At the a learned potential, at 300 K with vibrations, on a structure that the potential relaxed and DFT didn't level, Ca5Ge3 (space group I4/mcm, #140) shows a volume at 300 K from a machine-learned potential including vibrational effects of 27.58 Å³ per atom. When it is measured, the volume is 27.69 Å³/atom (diffraction). According to a calculation of effective masses (r²SCAN on HSE06's structure, without spin-orbit coupling), BaThS3 (space group Cmcm, #63) has an average hole effective mass of 1.95 m_e, an electron DOS mass of 0.69 m_e, a minimum directional electron effective mass of 0.47 m_e, a largest principal value of the conduction-band effective mass tensor of 1.01 m_e, a splitting between the lowest and next conduction bands at the conduction band minimum of 0.72 eV and a valence-band density-of-states effective mass in r2SCAN of 7.08 m_e. According to r²SCAN+rVV10, RhPb2 (space group I4/mmm, #139) has a maximum magnetic moment on an individual atom of 0.39 μ_B, a saturation magnetic polarisation J_s of 0.06 T, an absolute spin polarisation at the Fermi level of 9 % and an E(lowest non-FM order) − E(FM) of 9 meV per magnetic atom. At the r²SCAN level, HfPdSb (space group Pnma, #62) shows a ρ of 11.64 g/cm^3, an energy above the convex hull of competing phases of 117 meV/atom, an E_coh per atom of 4.96 eV per atom and a N(E_F) of 0.33 per eV per atom. According to r²SCAN, sodium bismuth titanate (space group Pc, #7) has a calculated smallest direct band-gap energy E_g,dir of 2.91 eV. In the lab, NaBiTi2O6 (alloy, R3c) shows a band gap of 3.26 eV (diffuse reflectance). According to r²SCAN+rVV10, La3AlBr3 (space group Pm-3m, #221) has a V/N of 33 Å³ per atom. According to r²SCAN+rVV10, Tl2Te3(PF6)2 (space group P1, #1) has a formation energy per atom of -2.3 eV per atom. At the r²SCAN+rVV10 level, LiMnAuTe2 (space group P3m1) shows an effective mass of electrons of 0.55 m_e. According to r²SCAN+rVV10, Cs2AlBS4 (space group Fddd) (remark: without LO-TO splitting) has a maximum zone-center phonon frequency (no LO-TO splitting) of 618 cm⁻¹. At the r²SCAN+rVV10 level, Nd2SbTe3 (space group P-4m2) shows a ħω_p,max − ħω_p,min of 5.29 eV. At the G0W0@r²SCAN level, Hg2SnCl6 (space group C2/m, #12) (start: r²SCAN) shows a minimum direct G0W0 band gap (r2SCAN starting point) of 3.57 eV and an energy difference between the lowest direct and fundamental quasiparticle gaps (G₀W₀, r²SCAN starting point) of 0.28 eV. At the r²SCAN+rVV10 level, RbCrSnS4 (space group Pm, #6) (remark: or more) shows a hole effective mass in the heaviest direction of 50 m_e. At the r²SCAN+rVV10 level, La3ZrBi2Sb3 (space group P63/mcm) shows a ρ of 8.14 g/cm^3, an energy above the convex hull of competing phases of -20 meV/atom, an E_coh per atom of 4.76 eV per atom and a N(E_F) of 0.38 per eV per atom. At the r²SCAN+rVV10, for the best-conducting or the mean polarisation level, Lu5PtTe4 (space group R-3m, #166) shows a lowest plasmon energy (best-conducting or mean polarization) of 16.73 eV. At the r²SCAN level, RbTaO2(OH)2 (space group P31m) shows a ρ of 5.65 g/cm^3 and an E_coh per atom of 5.26 eV per atom. At the an independent-particle absorption spectrum (r²SCAN+rVV10, shifted to HSE06's gap) level, RbCdSb (space group P-6m2, #187) shows a birefringence (λ = 589 nm) of 1.231, an index of refraction at 589 nm of 3.29 and a calculated absorption onset relative to the band gap of 0.15 eV. At the r²SCAN+rVV10 level, Cs2Zr3O7 (space group P-421m, #113) shows a net spin moment of 0.0 μB/atom. According to r²SCAN+rVV10, CsCu2O(OH) (space group Cm, #8) has a formation energy per atom of -0.9 eV per atom. At the r²SCAN+rVV10 level, La2Hg2I (space group P63/mmc, #194) shows a formation energy per atom of -0.9 eV per atom. At the r²SCAN level, Rb2MgSiO4 (space group I-4, #82) shows a total (electronic + ionic) dielectric constant of 10. According to r²SCAN, Pd6SiP (space group Amm2, #38) has a formation energy per atom of -0.5 eV per atom. At the HSE level, RbAuBr3 (space group C2/m, #12) shows a calculated smallest direct band-gap energy E_g,dir of 0.85 eV. At the r²SCAN+rVV10, averaged at 300 K level, SiS2-type beryllium bromide shows an average hole effective mass of 3.16 m_e. According to r²SCAN, AgSbSeS (space group F-43m, #216) has a ρ of 6.27 g/cm^3 and an E_coh per atom of 2.92 eV per atom. At the HSE level, lead iodide (space group Pmmn, #59) shows a calculated band gap of 2.6 eV. Measurements on PbI2 (P-3m1) find a band gap of 2.32 eV (298 K, direct). At the r²SCAN, for the best-conducting or the mean polarisation level, BaGe4 (space group I4/mmm, #139) shows a lowest plasmon energy (best-conducting or mean polarization) of 12.38 eV. According to r²SCAN, ordered PtTe0.5Se0.5 (space group R3m, #160) has an electrical resistivity of a square nanowire 8 nm wide at 300 K (r2SCAN) of 24.9 μΩ-cm. At the r²SCAN level, Sc3CdN (space group Pm-3m, #221) shows a V/N of 18 Å³ per atom. According to r²SCAN+rVV10, Tl3NbSe4 (space group I-43m, #217) has a net spin moment of 0.0 μB/atom. According to PBE0, ScSiO2(PO4) (space group P1, #1) has a formation energy per atom of -2.9 eV per atom. At the r²SCAN level, Hf3Pb (space group I4/mmm) shows a ρ of 13.80 g/cm^3, an energy above the convex hull of competing phases of 16 meV/atom, an E_coh per atom of 5.55 eV per atom and a N(E_F) of 0.67 per eV per atom. According to r²SCAN+rVV10, KPbHS2 (space group Cm, #8) has a formation energy per atom of -0.8 eV per atom.